DFT results

Re6OsIr in P-6m2 was studied in r2SCAN, where its volume equals 14.5 Å³/atom. Within r2SCAN, Ag2LaCaO4 (101) in No. 123 (remark: perhaps lowered by a distortion) is found to have a surface energy of 0.50 J/m2. Within r2SCAN+rVV10, MoWSe2S2 (10-15) in No. 187 (remark: may be polar) is found to have a surface energy of 1.11 J/m2. Within PBEsol, for the best-conducting or the mean polarisation, Ba2Pd in I41/amd (wavelength: 633, thickness: 10) (remark: above a zero of ε1 at 0.65 eV that is too damped to count) is found to have an energy of the lowest plasmon for the best-conducting or the mean polarisation of 6.24 eV. Within r2SCAN, Nb2Ti2PbBa2KO12 in No. 115 is found to have a net moment of 0.00 μB/atom. iridium trioxide in No. 167 was studied in r2SCAN, where its net moment equals 0.00 μB/atom. Within r2SCAN+rVV10, Rb3As9P2 in No. 60 is found to have an energy of formation of -0.33 eV/atom. Within r2SCAN, LuCaB3O7 in No. 35 is found to have a static permittivity of 9.2. Within r2SCAN, lanthanum vanadate in No. 14 is found to have a density of 5.04 g/cm³, an energy above competing phases of 10 meV/atom and a cohesive energy of 6.60 eV/atom. Within r2SCAN, Ag6Ge6Sb5AsSe18 in No. 1 is found to have a bulk modulus of 28 GPa. Fe6GeTe4Se4 in C222 (double counting: fixed, bands: r2scan, kelvin: 600) was studied in r2SCAN+DMFT at 600 K with a fixed double counting (remark: with mostly assumed scattering), where its paramagnet's power factor at 600 K by DMFT equals 2.9 μW/(cm K²) and its paramagnet's electronic thermal conductivity at 600 K by DMFT equals 3.9 W/(m K). SnLu2S5 in No. 44 (temperature: 300) was studied in r2SCAN, where its lattice thermal conductivity along c at 300 K by the Boltzmann equation in r2SCAN equals 4.17 W/(m K). Ti4N5 in I4/m (spin-orbit: if heavy) was studied in linear response in r2SCAN, where its electron-phonon coupling λ equals 1.01. When BN (hexagonal layered, P63/mmc) is measured, the smallest direct gap is 6.36 eV (film, 300 K, photocurrent excitation spectroscopy). boron nitride in No. 38 was studied in HSE06, where its calculated least direct gap equals 2.69 eV. Rh3SbS6 in No. 146 was studied in r2SCAN, where its bulk modulus equals 116 GPa. Within r2SCAN, Zr2ScB4C in No. 194 is found to have an energy of formation of -0.96 eV/atom. Measurements on MoO3 (MoO3 type, Pnma) find a formation enthalpy of -745.6 kJ/mol, or -1.932 eV/atom (298 K). Within r2SCANh, molybdenum(VI) oxide in No. 2 is found to have an energy of formation of -2.03 eV/atom. V3IrO8 in No. 47 was studied in r2SCAN+U, where its bulk modulus equals 263 GPa. Mg2AsI6Br in No. 2 was studied in HSE06, where its energy of formation equals -0.85 eV/atom. Within HSE06, RuCa2C6 in No. 166 is found to have an electronic permittivity of 5.77, a lowest optical vibration at Γ of 66 cm⁻¹ and a highest vibration at Γ, with the longitudinal shift of 1943 cm⁻¹. Os3RuGe4 in No. 146 was studied in HSE06, where its calculated least direct gap equals 0.88 eV. Within r2SCAN+U, Pt2PdMnO6 in No. 10 is found to have a largest atomic moment of 4.25 μB, a magnetisation of 0.00 T and a lead of parallel spins over the best other order of -19 meV per magnetic atom. Within PBEsol, Sc2BiGeO2 (001) in No. 129 is found to have a work function of 4.71 eV. BaAg2P4 in Fddd was studied in r2SCAN+rVV10, where its density equals 5.25 g/cm³, its energy above competing phases equals 36 meV/atom, its cohesive energy equals 3.71 eV/atom and its states at Fermi level equals 0.08 per eV per atom.